Computed values

formula; space group; system; functional; remark; bulk modulus [GPa]; measured
B2 CuTi; Pm-3m, #221; cell parameters taken from TiRu; MACE-MPA-0 (machine-learned potential); -; 115; -
rock-salt hafnium nitride; Fm-3m, #225; -; vdW-DF-cx; -; 281; bulk modulus 306 GPa (rock salt)
TiSr2N2Cl2; I4/mmm, #139; -; SevenNet-0 (machine-learned potential); -; 51; -
niobium arsenide; I41md, #109; -; PBE+D3(BJ)-ATM; -; 175; bulk modulus 179.6 GPa (tetragonal, powder, 300 K, high-pressure XRD)
Rh; Fm-3m; -; DFT (PBE); doubtful; 258; bulk modulus 270.4 GPa (measurement temperature between 1 and 300 K)
Ga2Au; Fm-3m, #225; -; MACE-MPA-0 (machine-learned potential); -; 67; -
HgCd2SeTe2; I-4m2, #119; -; DFT (PBEsol); -; 45; -
MoZrSi2; Pmm2, #25; -; SevenNet-l3i5 (machine-learned potential); doubtful: it relaxed to a cell whose proportions differ from the given one's by over 8%; 134; -
Ni2CoPtAl4; P4/mmm; -; MACE-MPA-0 (machine-learned potential); -; 184; -
Na4GeO3; Cc, #9; -; MACE-MPA-0 (machine-learned potential); -; 40; -
PtFeGe2; P21, #4; -; PET-OMat-S (machine-learned potential); -; 117; -
Mg3SSe2; I-4m2, #119; -; revPBE+D3(BJ); -; 52; -
B2 NiAl; Pm-3m; -; PET-OMAD-S (machine-learned potential); -; 156; bulk modulus 158 GPa
W7Ta; Cmmm, #65; -; GFN1-xTB (tight binding); -; 281; -
HgCdSe2; P3m1, #156; -; DFT (PBEsol); -; 52; -
Co3Ni4Ge4; P3m1; -; PET-OMat-S (machine-learned potential); -; 166; -